crystal  space group  functional  result  experiment
Pt$_{2}$As  C2/m, #12  DFT-r2SCAN  ⟨q$_{Bader}$⟩(Pt) -0.23 e; ⟨q$_{Bader}$⟩(As) 0.46 e  -
RbCeMgBr6  P-31c  r2SCAN+U shifted to the HSE06 gap  lowest photon energy with direct absorption coefficient α$_{dir}$ ≥ 1 μm⁻¹ 6.15 eV; calculated absorption threshold measured from the band-gap energy 1.35 eV; lowest photon energy with direct absorption coefficient α$_{dir}$ ≥ 10 μm⁻¹ 7.16 eV; absorption coefficient at 589 nm from direct transitions 0.00 per μm; photovoltaic efficiency limit of a 0.5 μm film from direct optical transitions 0.0 %  -
Cr$_{2}$Mn$_{21}$C$_{6}$  P1, #1  DFT-r2SCAN  V/N 11 Å³ per atom  -
brannerite-type manganese metavanadate  C2/m, #12  r2SCAN+U  V/N 11 Å³ per atom  volume 11.39 Å³/atom (diffraction)
La10C4I15  P-1  r2SCAN+rVV10  d$_{NN}$(C–C) 1.40 Å; nearest-neighbour bond length d(La–C) 2.36 Å; nearest-neighbour bond length d(La–I) 3.16 Å  -
CsPO$_{2}$S  P2$_{1}$/c, #14  DFT-r2SCAN  r2SCAN band gap before spin-orbit correction 4.89 eV  -
La$_{3}$Pd$_{4}$Zn$_{2}$  C2/m, #12  DFT-r2SCAN  V$_{zz}$(Zn) 5.21 ×10²¹ V/m²; Zn quadrupolar asymmetry parameter η$_{Q}$ 0.59; modulus of the zinc nuclear quadrupole coupling e²Qq/h 15.4 MHz; highest Zn NQR frequency 4.35 MHz  -
V$_{3}$CrGa$_{2}$N$_{2}$  P3m1, #156  DFT-r2SCAN  highest spin moment in any atom-centred sphere 2.16 μB  -
thorium digermanide  Cmcm, #63  DFT-r2SCAN  d$_{NN}$(Ge–Ge) 2.55 Å; nearest-neighbour bond length d(Th–Ge) 3.07 Å  -
V$_{5}$Cr$_{4}$Co  P4/mmm, #123  DFT-r2SCAN  site-projected magnetic moment of Co -1.21 μB  -
C$_{5}$H$_{12}$Cl$_{2}$N$_{4}$OZn  P-1, #2  r2SCAN+rVV10  2p orbital population per N atom (occupied states) 3.7; barycentre of the filled part of the N 2p band referenced to the valence band edge E$_{v}$ -4.62 eV; 1s orbital population per H atom (occupied states) 0.6; barycentre of the filled part of the H 1s band referenced to the valence band edge E$_{v}$ -5.48 eV; 3p orbital population per Cl atom (occupied states) 5.7; barycentre of the filled part of the Cl 3p band referenced to the valence band edge E$_{v}$ -1.60 eV  -
WPd$_{6}$Al  P4/mmm, #123  DFT-r2SCAN  site-projected magnetic moment of W 0.43 μB  -
Y$_{2}$Pd$_{2}$O$_{5}$  P4$_{2}$/m, #84  DFT-r2SCAN  B/G ratio 3.16; longitudinal speed of sound 5.67 km s⁻¹; S-wave velocity V$_{S}$ 2.68 km s⁻¹; v$_{m}$ 3.01 km s⁻¹; Debye temperature θ$_{D}$ 387 K; minimum phonon thermal conductivity 1.1 W/m·K  -
K2Ce(NO3)6  P21/c  DFT-HSE06  calculated energy gap 3.2 eV  -
CaSb2F12  P-1  r2SCAN+rVV10  single-crystal elastic constant C45 1.6 GPa; single-crystal elastic constant C46 -3.9 GPa; single-crystal elastic constant C56 4.4 GPa  -
Pd$_{4}$BiAs  C2/c, #15  DFT-r2SCAN  V/N 18 Å³ per atom  -
NaCaPt$_{2}$P$_{2}$  Pmc2$_{1}$, #26  DFT-r2SCAN  modulus of the calcium nuclear quadrupole coupling e²Qq/h 2.85 MHz; highest Ca NQR frequency 0.612 MHz  -
MgFeSiO$_{4}$ olivine  -  r2SCAN+U  net magnetic moment μ 0.0 μ_B/atom  -
NiCo3O8  R-3m  r2SCAN+U+rVV10  net magnetic moment μ 0.0 μ_B/atom  -
V2Te9  C2/c  r2SCAN+rVV10  net magnetic moment μ 0.0 μ_B/atom  -
Cs$_{2}$AgBr$_{2}$F$_{2}$  Cmce, #64  r2SCAN+rVV10  electron density-of-states effective mass 13 m_e; effective conduction band density of states (300 K) 1.2e+21 per cm³; energy offset of the next same-spin conduction band 0.00 eV; hole mass 7.3 m_e; DOS effective mass m*$_{DOS}$ (holes) 7.1 m_e; hole effective density of states (Nv) at 300 K 4.7e+20 per cm³  -
Y6NS5  C2/m  DFT-r2SCAN  yttrium 4d density of states at the Fermi energy per eV per yttrium atom 0.59; nitrogen 2p density of states at the Fermi energy per eV per nitrogen atom 0.054; sulfur 3p density of states at the Fermi energy per eV per sulfur atom 0.064  -
Ca$_{3}$P$_{14}$  P2$_{1}$/c, #14  r2SCAN shifted to the HSE06 gap  refractive index for 589 nm light polarised parallel to the c-axis 3.12; refractive index n$_{b}$ at 589 nm 3.14; n(589 nm) for E ⊥ bc 3.26  -
In$_{5}$Ge  Cmmm, #65  DFT-r2SCAN  real part of the dielectric constant at a wavelength of 633 nm -40; imaginary permittivity ε″ at 633 nm 21  -